Computed values

BEEF-vdW gives ZrNbCu2Sn4 (Cmm2) (P4mm order) a DOS within ~0.4 eV of EF of 0.348 states/eV per atom. PBEsol predicts that tetragonal Sr3Ru2O7 has a DOS within ~0.4 eV of EF of 0.472 states/eV per atom, a spin polarization near the Fermi level of -14.17 % and a maximum local spin moment of 0.995 μB. HSE06 predicts that LaNi2N4 (I41/a, tetragonal) has a DOS within ~0.4 eV of EF of 0.433 states/eV per atom. PBEsol gives Mg2ScNi9 (R-3m, rhombohedral) (-1% biaxial strain parallel to (0001)) a DOS within ~0.4 eV of EF of 1.032 states/eV per atom, a spin polarization near the Fermi level of -6.65 %, a maximum local spin moment of 0.094 μB, an E(ε) − E(0) of 2.684 meV/atom and a ⟨σ∥⟩ (tension positive) of -3.198 GPa. PBEsol predicts that WAu3 (Pmmn, orthorhombic) has a DOS within ~0.4 eV of EF of 0.981 states/eV per atom, a G_VRH of 55.08 GPa, an E_Hill of 152.3 GPa, a ν (Hill average) of 0.383, a vL (polycrystal) of 3.858 km/s and a speed of sound (shear waves, polycrystal) of 1.683 km/s. GFN1-xTB (tight binding) gives Nb3Se4 (P63/m, hexagonal) a DOS within ~0.4 eV of EF of 0.987 states/eV per atom, a G_VRH of 29.47 GPa, an E_Hill of 71.87 GPa, an elastic stiffness coefficient c11 of 68.11 GPa, an elastic stiffness coefficient c12 of 20.70 GPa and an elastic stiffness coefficient c13 of 31.21 GPa. WC predicts that MnF3 (C2/c) (spins up-down-up-down) has a DOS within ~0.4 eV of EF of 0.591 states/eV per atom, a maximum local spin moment of 3.355 μB and an energy relative to the ferromagnetically initialized state of 294.4 meV per Mn atom. As measured, MnF3 (monoclinic, C2/c) has an ordered moment of 4 μB (for Mn, neutron diffraction). N12 predicts that Co2B (I4/mcm) (spins ferromagnetic) has a DOS within ~0.4 eV of EF of 1.115 states/eV per atom, a spin polarization near the Fermi level of -47.71 % and a maximum local spin moment of 0.868 μB. As measured, Co2B (tetragonal I4/mcm) has an ordered moment of 0.76 μB (for Co, magnetization).